DFT results

At the DFT-r2SCAN level, α-Sr3(PO4)2 shows a K0 of 96 GPa. Experiment gives Sr3(PO4)2 (R-3m) a bulk modulus of 89.5 GPa (powder, room-temperature synchrotron XRD in multianvil press to 20 GPa).
According to r2SCAN+U, Fe2 O6 U1 [#162] has a K0 of 202 GPa.
At the r2SCAN+U level, Ni5 O6 [#12] shows a K0 of 165 GPa.
According to DFT-r2SCAN, Cs1 In6 Rb2 [#139] has a K0 of 15 GPa.
At the r2SCAN+U level, Cu2 O4 Si1 [#148] shows a K0 of 117 GPa.
At the DFT-r2SCAN level, BaMo4Sb12 [Im-3] shows a K0 of 75 GPa.
According to DFT-r2SCAN, Al3 Fe2 Pd1 [#12] has a K0 of 141 GPa.
According to DFT-r2SCAN, B2 O7 Sb2 Sr1 [#155] has a K0 of 91 GPa.
According to r2SCAN+U, Ti2Si2O7 [P21/c] has a K0 of 159 GPa.
According to DFT-r2SCAN, C3 F1 N1 Si4 [#62] has a K0 of 79 GPa.
According to r2SCAN+rVV10, ScHg2Sn [I4/mmm] has a K0 of 65 GPa.
According to r2SCAN+D4, Bi1 Sb1 [#12] has a K0 of 24 GPa.